| crystal | symmetry | system | experimental value | theory | remark | result |
|---|---|---|---|---|---|---|
| MoSe₄ | Cccm | - | - | r2SCAN+rVV10 | - | mean atomic volume 23.4 A^3/atom |
| ThZr2Fe9 | R-3m | (02-21) surface | - | r²SCAN | - | specific surface energy 2.16 J/m2 |
| Cu₄O₃Zn | P2₁/c | - | - | r²SCAN | - | volumetric mass density 6.13 g/cc; signed distance to the hull of all other phases (positive above) 55 meV per atom; cohesive energy 3.94 eV atom⁻¹ |
| AgCu₃S₈ | C2/m | - | - | r2SCAN+rVV10 | - | mean atomic volume 17.0 A^3/atom |
| CuNi₂O₄ | C2/c | - | - | HSE | - | net magnetization 0.00 Bohr magnetons per atom |
| Sc₄Se₅ | P-1 | - | - | r2SCAN+rVV10 | - | theoretical energy gap 0.00 eV |
| Al₃₅N₃₆Sc | P3m1 | - | - | r²SCAN | - | volumetric mass density 3.28 g/cc; signed distance to the hull of all other phases (positive above) 18 meV per atom; cohesive energy 5.82 eV atom⁻¹ |
| Ba₃InN₃ | P2₁/m | - | - | r²SCAN | - | formation energy -0.63 eV atom⁻¹ |
| Nb₂S₉V | P2₁/m | - | - | r2SCAN+D4 | the magnetic order is undecided | net magnetization 0.08 Bohr magnetons per atom |
| Mg₂O₃V | P-3m1 | - | - | r2SCANh | - | largest atomic magnetic moment 2.16 Bohr magnetons; μ_0M_s 0.00 T; energy of the lowest non-ferromagnetic order relative to the ferromagnetic state -299 meV per magnetic atom |
| Mo₂NW | Pmma | - | - | r²SCAN | - | net magnetization 0.00 Bohr magnetons per atom |
| FeGa2N3 | Cmc21 | - | - | r²SCAN | - | largest atomic magnetic moment 3.49 Bohr magnetons; μ_0M_s 0.00 T; energy of the lowest non-ferromagnetic order relative to the ferromagnetic state -245 meV per magnetic atom |
| α-quartz O₂Si | P3₂21 | - | volume 12.56 Å³/atom (diffraction) | r2SCAN0 | - | mean atomic volume 12.5 A^3/atom |
| CrF₅Sc | P2₁/m | - | - | r2SCAN+U | - | mean atomic volume 14.9 A^3/atom |
| Mn₃O₂Se | C2/c | - | - | r²SCAN | - | mean atomic volume 15.7 A^3/atom |
| HfLa₂O₄ | P3m1 | - | - | r2SCAN+rVV10 | - | mean atomic volume 17.2 A^3/atom |
| ReSc₂ | I4/mcm | - | - | r²SCAN | the magnetic order is undecided | largest atomic magnetic moment 0.07 Bohr magnetons; μ_0M_s 0.06 T; absolute spin polarisation at the Fermi level 4 %; energy of the lowest non-ferromagnetic order relative to the ferromagnetic state 1 meV per magnetic atom |
| Zr6NS8O33F9 | P1 | - | - | r²SCAN | - | shear modulus of elasticity 5 GPa; elastic modulus 14 GPa |
| AgGeSiTe4 | P2/c | - | - | r2SCAN+rVV10 | - | mean atomic volume 31.5 A^3/atom |
| CoHf₄Pd₁₄Sc | P4/m | - | - | GGA-PBEsol | the magnetic order is undecided | net magnetization 0.03 Bohr magnetons per atom |
| Al₄GaN₅ | P2₁ | - | - | r²SCAN | - | net magnetization 0.00 Bohr magnetons per atom |
| ZrCrGe2 | C2/c | no spin | - | r²SCAN | - | mean atomic volume 16.6 A^3/atom |
| AlFe₂LiSi₂ | P4mm | double counting: fixed, bands: r2scan, kelvin: 600 | - | r2SCAN+DMFT at 600 K with a fixed double counting | - | magnetic-ion character at the poorer band edge in DMFT, set to 0 if gapless or if a wide band determines the gap 0.00 % |
| MoBO3 | R-3c | - | - | r2SCAN+U | - | volumetric mass density 5.06 g/cc |